Calculated properties

Calculations on PtAg3 in Pm-3m, No. 221 with DFT-PBEsol yield a DOS near EF (about ±0.4 eV) of 0.330 states/eV per atom and a highest phonon frequency at q = 0 for the cell used in the calculation of 197.3 1/cm.

Calculations on MnV2O4 in Fd-3m (on the lattice of ZnV2O4) with WC yield a DOS near EF (about ±0.4 eV) of 0.793 states/eV per atom, a spin polarization around the Fermi energy of 66.73 % and a maximum spin magnetic moment on a single atom of 3.736 μ_B. As measured, MnV2O4 (Fd-3m) has an ordered moment of 4.2 μB (for Mn, roughly, at 5 K, by neutron diffraction, on a powder).

With MS0, we obtain for Ca3FeNb2O9 in P-3m1 a DOS near EF (about ±0.4 eV) of 0.306 states/eV per atom, a spin polarization around the Fermi energy of 12.04 % and a maximum spin magnetic moment on a single atom of 2.332 μ_B.

With DFT-HSE06, we obtain for Pt6SnPb5 in R32, No. 155 a DOS near EF (about ±0.4 eV) of 0.360 states/eV per atom.

Calculations on Y2AgF8 in C2/m, No. 12 with r2SCAN+rVV10 yield a DOS near EF (about ±0.4 eV) of 0.229 states/eV per atom.

With DFT-PBEsol, we obtain for Ca2ReNi2 in C2/m, No. 12 (at the lattice parameters of Ca2MnNi2) a DOS near EF (about ±0.4 eV) of 0.919 states/eV per atom and a highest phonon frequency at q = 0 for the cell used in the calculation of 248.7 1/cm.

Calculations on CoNiCuIn in Pmmm, No. 47 with DFT-r2SCAN yield a DOS near EF (about ±0.4 eV) of 0.470 states/eV per atom, a spin polarization around the Fermi energy of -17.43 %, a highest phonon frequency at q = 0 for the cell used in the calculation of 260.2 1/cm and a maximum spin magnetic moment on a single atom of 1.768 μ_B.

Calculations on MgIn5O8 in F-43m with DFT-HSE06 yield a DOS near EF (about ±0.4 eV) of 0.069 states/eV per atom.

Calculations on TaNb5N6 in P-6m2 with DFT-PBEsol yield a DOS near EF (about ±0.4 eV) of 0.216 states/eV per atom, a Hill-averaged shear modulus GH of 217.3 GPa, a Hill-averaged Young's modulus of 539.1 GPa, an elastic stiffness constant C11 of 634.9 GPa, an elastic stiffness constant C12 of 222.8 GPa and an elastic stiffness constant C13 of 181.2 GPa.

With DFT-PBEsol, we obtain for Co4Ir2Ni3 in C2/m, No. 12 a DOS near EF (about ±0.4 eV) of 1.509 states/eV per atom, a spin polarization around the Fermi energy of -17.04 %, a Hill-averaged shear modulus GH of 127.3 GPa, a Hill-averaged Young's modulus of 316.1 GPa, a highest phonon frequency at q = 0 for the cell used in the calculation of 273.3 1/cm and a maximum spin magnetic moment on a single atom of 1.250 μ_B.

Calculations on Ir4Cu5Pd in P2/m with DFT-r2SCAN yield a DOS near EF (about ±0.4 eV) of 0.664 states/eV per atom, a highest phonon frequency at q = 0 for the cell used in the calculation of 250.8 1/cm and an excess enthalpy over a mechanical mixture of R-3m Ir2Pd3 and R-3m Ir2Cu3 of -35.22 meV per atom.

Calculations on NbV2Al in I4/mmm, No. 139 with HSE03 yield a DOS near EF (about ±0.4 eV) of 0.592 states/eV per atom, a highest phonon frequency at q = 0 for the cell used in the calculation of 358.2 1/cm and an excess enthalpy over a mechanical mixture of P4/mmm V3Al and P4/mmm Nb3Al of 50.76 meV per atom.